## LaPtSbO₆ in P312, trigonal
HSE12 results
calculated lowest direct band-gap energy E_dir: 4.806 eV

## GeSiC₂ in R3m, rhombohedral, +1% uniaxial strain along [0001]
B3LYP results
calculated lowest direct band-gap energy E_dir: 3.597 eV

## Mg₂PN₃ in Cmc2₁, orthorhombic, +1% uniaxial strain along [001], other dimensions held
r2SCAN+D3(BJ) results
calculated lowest direct band-gap energy E_dir: 5.075 eV

## Mg₅CdO₆ in P4/mmm, tetragonal
PBEsol results
calculated lowest direct band-gap energy E_dir: 2.892 eV

## K₂LaYO₄ in P2/m, monoclinic
HSE06 results
calculated lowest direct band-gap energy E_dir: 5.081 eV

## Cs₂AsOF₅ in I4mm, tetragonal
HSE06 results
calculated lowest direct band-gap energy E_dir: 5.451 eV

## InAlPAs in Cm
HSE06 results
calculated lowest direct band-gap energy E_dir: 1.860 eV

## Ga₂SSe₂ in Imm2, orthorhombic
r2SCAN+D3(BJ) results
calculated lowest direct band-gap energy E_dir: 1.890 eV

## CdZnTe2 in I-42d
DD-r2SCANH results
calculated lowest direct band-gap energy E_dir: 1.951 eV

## HgPb2Cl4 in C2/m
DD-RSH-CAM results
calculated lowest direct band-gap energy E_dir: 3.428 eV

## LiInS₂ in R-3m, rhombohedral
PBEsol0 results
calculated lowest direct band-gap energy E_dir: 3.481 eV
lab value: LiInS2 (Pna21): band gap = 3.59 eV (298 K)

## MgNb2O6 in Amm2
r²SCAN results
calculated lowest direct band-gap energy E_dir: 3.953 eV
lab value: MgNb2O6 (Pbcn): optical gap = 4.2 eV (single crystal, 15 K, optical absorption edge)

## Sc2Se3 in R-3c
SCAN+rVV10 results
calculated lowest direct band-gap energy E_dir: 1.552 eV
lab value: Sc2Se3 (Fddd): band gap = 2.13 eV

## MgBiO₃ in R-3, rhombohedral, -1% biaxial strain in the (10-10) plane
HISS results
calculated lowest direct band-gap energy E_dir: 3.268 eV
strain energy: 2.252 meV per atom
average of the two in-plane principal stresses (tension taken as positive): -2.799 GPa

## zinc-blende MgSe in F-43m, cubic, -1.2% biaxial strain in the (001) plane
HSE06 results
calculated lowest direct band-gap energy E_dir: 3.654 eV
lab value: unstrained MgSe (zinc blende, F-43m): band gap = 4.05 eV (300 K)

## Cu₂ZnGeS₃Te in Cm, monoclinic, +1.5% shear strain between [001] and [010]
r²SCAN results
calculated lowest direct band-gap energy E_dir: 0.435 eV

## InGaTe2 in P3m1, -1.2% biaxial strain in the (0001) plane
HSEsol results
calculated lowest direct band-gap energy E_dir: 1.096 eV

## Ca₃BN₃ in P4/mmm, tetragonal
AM05 results
calculated lowest direct band-gap energy E_dir: 0.597 eV

## RbCdIrH₆ in F-43m, cubic
HSE06 results
calculated lowest direct band-gap energy E_dir: 3.984 eV

## CsNbS₂ in P-6m2, hexagonal
r²SCAN results
calculated lowest direct band-gap energy E_dir: 1.080 eV

## phase III KNO₃, +1% biaxial strain in the (10-10) plane, other dimensions held
HSE06@PBE results
calculated lowest direct band-gap energy E_dir: 5.162 eV

## Mg₂ZnO₃ in P4/nmm, tetragonal, +3% uniaxial strain along [100]
HSE06 results
calculated lowest direct band-gap energy E_dir: 4.759 eV

## YLuInF7 in Amm2
HISS results
calculated lowest direct band-gap energy E_dir: 5.946 eV

## K₃Sr₃P₂Sb in P-62m, hexagonal
evGW0@r2SCAN results
calculated lowest direct band-gap energy E_dir: 1.325 eV